Computed values

Compound; Space group; Case; Method; Remark; Result; measured
tetragonal GeS2; I-42d, No. 122; -; evGW0@r²SCAN; -; calculated smallest direct gap 4.418 eV; -
Ti2Br5Cl; Amm2, No. 38; -; DFT (LDA); doubtful: the gap is so narrow that the bands may be crossed or inverted; calculated smallest direct gap 0.077 eV; -
C6H12S2; P-1, No. 2; -; RS-DDH+SOC; -; calculated smallest direct gap 5.068 eV; -
PdPtOCl2; C2/c, No. 15; -; hybrid DFT (HSE06); -; calculated smallest direct gap 2.384 eV; -
PbS3; P21/m; at 1.5 GPa; r²SCANh; doubtful; calculated smallest direct gap 0.583 eV; -
TlNO2; P3_121, No. 152; (0001) plane strained biaxially by -1.2%; hybrid DFT (HSE06); -; "calculated smallest direct gap 3.189 eV; energy relative to the unstrained cell 0.803 meV/atom; mean in-plane stress, positive in tension -0.418 GPa"; -
Sn2As2Se5; P-3m1, No. 164; -; HSE06+D3; -; calculated smallest direct gap 0.565 eV; -
Cd2Hg3Se5; R3m, No. 160; -; hybrid DFT (HSE06); -; calculated smallest direct gap 0.347 eV; -
Ag2Cu2AlInGa2Se4Te4; C2, No. 5; (100) plane strained biaxially by +1%; hybrid DFT (HSE06); -; calculated smallest direct gap 1.175 eV; -
SbOBr; P4/nmm, No. 129; (001) plane strained biaxially by +1.5%; HSE06+D3; -; "calculated smallest direct gap 2.877 eV; hole mass (harmonic mean over directions) 0.733 m_e; energy relative to the unstrained cell 4.660 meV/atom; mean in-plane stress, positive in tension 2.471 GPa"; -
N2O; Pnma, No. 62; P = 8 GPa; DD-RSH-CAM; -; calculated smallest direct gap 9.992 eV; -
GaSiO3; P-31m, No. 162; -; DFT (r2SCAN); -; calculated smallest direct gap 4.531 eV; -
KBe2BO3F2; R-3c, No. 167; applied [11-20]–[0001] shear of +4.5%; DFT (r2SCAN); -; calculated smallest direct gap 6.946 eV; unstrained KBe2BO3F2 (R32): optical gap 8.45 eV (UV absorption edge)
C2P4O4Se3; C2/c; -; optPBE-vdW; -; calculated smallest direct gap 0.659 eV; -
Na2SnMoN4; I-4, No. 82; -; mBJ+SOC; -; calculated smallest direct gap 2.417 eV; -
HfZr2Pt4Bi4; I-42m, No. 121; in the HfZr2Pt4Sb4 lattice; hybrid DFT (HSE06); -; calculated smallest direct gap 1.461 eV; -
Ca2TiGeO6; I4/m, No. 87; -; hybrid DFT (HSE06); -; "calculated smallest direct gap 4.666 eV; median energy of the optical transitions 9.965 eV"; -
AgSc4AlSe8; P-42m, No. 111; +2.4% uniaxial deformation along [100], cell otherwise fixed; DD-r²SCANH; -; calculated smallest direct gap 2.958 eV; -
MgCdTe2; Amm2, No. 38; ε_[010] = +3%, uniaxial; revM11; -; "calculated smallest direct gap 6.201 eV; median energy of the optical transitions 9.753 eV"; -
PbMg2Se2Te; Immm, No. 71; +2.25% uniaxial deformation along [001], cell otherwise fixed; mTASK; -; calculated smallest direct gap 2.264 eV; -
C6H2B2Cl2Se4; P-1; -3% biaxial strain in the (001) plane; HSE06+D3(BJ); -; calculated smallest direct gap 3.841 eV; -
FeSbO4; I4_1md, No. 109; -; DFT (r2SCAN); -; calculated smallest direct gap 1.544 eV; -
C2HCl5; Pnma, No. 62; P = 1.5 GPa; PBE0-1/3+SOC; -; calculated smallest direct gap 7.533 eV; -
CaSn2S3; P-3m1, No. 164; -; BEEF-vdW; -; calculated smallest direct gap 0.671 eV; -